Calculated properties

We ran r²SCAN on Cd₂Au₄Ba in No. 140 and found that its density is 11.78 g/cm³, its energy above competing phases is 46 meV/atom, its cohesive energy is 3.00 eV/atom and its states at Fermi level is 0.40 per eV per atom. We ran r²SCAN on Ca₃SbN in No. 194 and found that its volume is 22.9 Å³ per atom. Measurements on Ca3SbN (Pm-3m) find a volume of 22.87 Å³/atom (diffraction). When potassium niobium oxide in No. 62 is calculated with r²SCAN, the strongest infrared line is 196 cm⁻¹, the strength of the strongest infrared line is 2093 km/mol per formula unit, the strength per volume of all the infrared lines is 149.16 km/mol per Å³, the share of the strongest infrared line in the strength of all is 22 % and the highest vibration at Γ, without the longitudinal shift is 902 cm⁻¹. In the lab, KNbO3 (orthorhombic perovskite, Amm2) shows a highest zone-centre phonon of 601 cm⁻¹ (ceramic, Raman). When cubic stannous tungstate is calculated with r²SCAN, the highest vibration at Γ, without the longitudinal shift is 972 cm⁻¹, the strongest Raman line between 120 and 400 cm⁻¹ is 317 cm⁻¹, the scattering efficiency of the strongest Raman line between 120 and 400 cm⁻¹ is 205.1 10⁻⁹ per cm and steradian, the scattering efficiency of all the Raman lines between 120 and 400 cm⁻¹, longitudinal ones aside is 595.4 10⁻⁹ per cm and steradian and the share of the strongest Raman line between 120 and 400 cm⁻¹ in the spectrum's area is 11 %. Experimentally, it has a highest zone-centre phonon of 955.8 cm⁻¹ (Raman and infrared spectroscopy).